SbRuFe2O6 in R3 / SevenNet-l3i5 (machine-learned potential) / mean atomic volume 11.4 Å3/atom
rhombohedral KNbO3 in R3m, -1.6% uniaxial strain along [11-20] / DFT-PBE / c lattice constant 7.076 Å / theoretical density 4.468 g/cm^3 / average nearest-neighbor distance ⟨dNN⟩ 2.066 Å / d_min(O–first shell) 1.855 Å / first-shell O bond distance (max.) 1.922 Å / mean ε_trans 0.725 %; vs experimental value: unstrained KNbO3 (rhombic, Amm2): density 4.64 g/cm³
Cr3LiO8 in Pnnm, FM spin arrangement / B3LYP / calculated band gap 2.98 eV
Cl6LaPr in P-6, under biaxial strain of +0.8% in the (0001) plane / PET-OMat-S (machine-learned potential) / strain energy per atom 0.537 meV/atom / half-trace of the in-plane stress tensor (compression negative) 0.334 GPa
SnPbGe2Se4 in Pm, +2.25% biaxial strain in the (001) plane / rVV10 / calculated smallest direct gap 0.705 eV
sodium metagermanate in Cmc21 / DFT (LDA) / harmonic average of the effective mass of holes over crystal directions 3.275 m_e
N3Sc2Y in Immm / DFT (LDA) / mean atomic volume 12.0 Å3/atom
Ge2SSe, sheet, +1.2% biaxial strain in its plane / DFT-PBEsol / ionization potential 4.61 eV
CuGaSTe in Aem2 / DFT-PBEsol / mean atomic volume 22.6 Å3/atom
Ti in Im-3m / r2SCAN+rVV10 / mean atomic volume 17.1 Å3/atom; vs experimental value: volume 17.68 Å³/atom (298 K, diffraction)
In4Ni10Re5Sb in R-3m / DFT-PBE / maximum site-projected spin moment 1.080 Bohr magnetons
cupric chloride in P21/c / DFT-PBE / theoretical density 3.522 g/cm^3 / average nearest-neighbor distance ⟨dNN⟩ 2.288 Å / unit-cell edge length b 5.544 Å / c lattice constant 6.258 Å / β angle of the conventional unit cell 117.2 degrees / mean distance d_avg of the 2 nearest atoms from the Cl site 2.301 Å; vs experimental value: CuCl2 (monoclinic, C2/m): density 3.4 g/cm³ (298 K)
L12 Ir3Ta in Pm-3m, under biaxial strain of +1.5% in the (001) plane / DFT-r2SCAN / theoretical density 20.76 g/cm^3 / average nearest-neighbor distance ⟨dNN⟩ 2.765 Å / d_min(Ir–first shell) 2.765 Å / first-shell Ir bond distance (max.) 2.803 Å / ε⊥ (normal to the (001) plane) -1.236 %; vs experimental value: unstrained Ir3Ta (Pm-3m): density 20.6 g/cm³ (approximate)
stannite-type copper manganese tin sulfide, uniaxial strain ε = +1.5% along [100] / r2SCAN+rVV10 / density of electronic states g(E) within roughly 0.2 eV on either side of the Fermi level 0.034 states/eV per atom / DOS spin polarization near EF 17.71 % / maximum site-projected spin moment 4.298 Bohr magnetons; vs experimental value: unstrained Cu2MnSnS4 (I-42m): ordered moment 4.28 μB (single crystal, for Mn, 2 K, single-crystal neutron diffraction)
SnZnSe2 in P-6m2 / HSE06@PBE / calculated band gap 1.36 eV
antimony(III) sulfide in R-3m / PBE+D3(BJ) / a 3.883 Å / c lattice constant 27.16 Å / theoretical density 4.771 g/cm^3 / average nearest-neighbor distance ⟨dNN⟩ 2.707 Å / d_min(S–first shell) 2.665 Å / first-shell S bond distance (max.) 2.872 Å; vs experimental value: Sb2S3 (Pnma): density 4.6 g/cm³ (293 K)